Calculated properties

r²SCAN+rVV10 run on LiFePb₂O₆ [R3] (remark: doubtful: the cells may be in different spin or electronic states, so their differences needn't come from the stated change) finished: density of states within about 0.4 eV of the Fermi level = 0.117 states/eV per atom, spin polarisation near the Fermi level = 98.26 %, largest spin moment on one atom = 3.971 μB
PBEsol run on Sc₃AuIn₂ [P4/mmm] finished: density of states within about 0.4 eV of the Fermi level = 0.879 states/eV per atom
r²SCAN+SOC run on rhombohedral molybdenum diboride, substitutional Pd impurity at the Mo site (Pd_Mo), 25% Pd-doped finished: density of states within about 0.4 eV of the Fermi level = 0.193 states/eV per atom
rev-vdW-DF2 run on niobium diselenide [P6₃/mmc], substitutional Na impurity at the Nb site (Na_Nb) (site 2 of 2), substitution level 1/12 finished: density of states within about 0.4 eV of the Fermi level = 0.554 states/eV per atom
PBEsol run on CoRuP₂ [P2₁/m], neutral P on the Co site (P_Co), periodic cell with 32 atoms finished: density of states within about 0.4 eV of the Fermi level = 0.428 states/eV per atom
HSE06 run on ScCu₄ZnAl₂ [P4/mmm], neutral vacancy on the Cu sublattice (V_Cu), periodic cell with 32 atoms finished: density of states within about 0.4 eV of the Fermi level = 0.271 states/eV per atom
PBEsol run on BaGa₂Ge₂ [P3̄m1], substitutional Cu impurity at the Ge site (Cu_Ge), 8.33% Cu-doped finished: density of states within about 0.4 eV of the Fermi level = 0.316 states/eV per atom
vdW-DF3-opt1 run on TaW₂Mo₂Si₁₀ [I4/mmm], substitutional Sb impurity at the Si site (Sb_Si) (next to 1 Mo, 5 Si and 4 W), 5% Sb-doped finished: density of states within about 0.4 eV of the Fermi level = 0.188 states/eV per atom
HSE12s run on La₄Pt₃Ni [Pmm2], substitutional Pd impurity at the Ni site (Pd_Ni), substitution level 1/4 finished: density of states within about 0.4 eV of the Fermi level = 0.650 states/eV per atom
HSE06 run on Ta₄Al₃ [P6/mmm], neutral N at an interstitial site (Nᵢ), periodic cell with 28 atoms finished: density of states within about 0.4 eV of the Fermi level = 0.519 states/eV per atom
r²SCAN+SOC run on Sr₂MgRh₄Ge₃ [C222] finished: density of states within about 0.4 eV of the Fermi level = 0.410 states/eV per atom
HSE06 run on PtNi2Cu3Al6 [Fmm2] finished: density of states within about 0.4 eV of the Fermi level = 0.184 states/eV per atom
r2SCAN run on TiCoSi [P6̄2m], substitutional Hf impurity at the Ti site (Hf_Ti), substitution level 1/9 (remark: doubtful: the average over energy may be far from the value at the Fermi level itself, and can even change the other way) finished: density of states within about 0.4 eV of the Fermi level = 0.621 states/eV per atom
PBEsol run on Ta₄Mo₃Ir [Pmmm], neutral vacancy on the Mo sublattice (V_Mo) (8-fold site), periodic cell with 32 atoms finished: density of states within about 0.4 eV of the Fermi level = 0.604 states/eV per atom
r²SCAN+SOC run on HfTa2Nb2C5 [C2/m], neutral Hf-on-Ta antisite, 30-atom cell finished: density of states within about 0.4 eV of the Fermi level = 0.294 states/eV per atom
vdW-DF2 run on NbCoGe [Pnma] finished: density of states within about 0.4 eV of the Fermi level = 0.621 states/eV per atom
PBEsol run on Y4PtSe2S [P2/m], neutral S vacancy, 32-atom cell finished: density of states within about 0.4 eV of the Fermi level = 0.591 states/eV per atom
r2SCAN run on NaCl-type gallium telluride finished: density of states within about 0.4 eV of the Fermi level = 0.398 states/eV per atom
HSE06 run on RuNiCu₈Al₂ [P3m1], neutral Ru on the Cu site (Ru_Cu) (site 8 of 8), periodic cell with 36 atoms finished: density of states within about 0.4 eV of the Fermi level = 0.344 states/eV per atom
PBEsol run on dolerophanite (Cu₂SO₅) (remark: doubtful: the moment doesn't fit the electron count, so bands are partly filled on this k-mesh) finished: density of states within about 0.4 eV of the Fermi level = 0.333 states/eV per atom, spin polarisation near the Fermi level = -26.76 %, largest spin moment on one atom = 0.409 μB; vs experiment: ordered moment = 0.86 μB (monoclinic dolerophanite, for Cu, 1.5 K, neutron powder diffraction)
BEEF-vdW run on Ti₂Ta₂Co [I4/mmm], neutral vacancy on the Ta sublattice (V_Ta), periodic cell with 25 atoms finished: density of states within about 0.4 eV of the Fermi level = 1.106 states/eV per atom, spin polarisation near the Fermi level = -0.89 %, net spin moment of the cell = 2.128 μB, largest spin moment on one atom = 0.723 μB
HSE03 run on MgCu₅ [P6/mmm], substitutional Zn impurity at the Mg site (Zn_Mg), substitution level 1/6 finished: density of states within about 0.4 eV of the Fermi level = 0.283 states/eV per atom
LDA run on D019 WIr₃, substitutional Ti impurity at the Ir site (Ti_Ir), substitution level 1/18 finished: density of states within about 0.4 eV of the Fermi level = 0.652 states/eV per atom
LDA run on YIn₃N₄ [Pm3̄m] finished: density of states within about 0.4 eV of the Fermi level = 0.248 states/eV per atom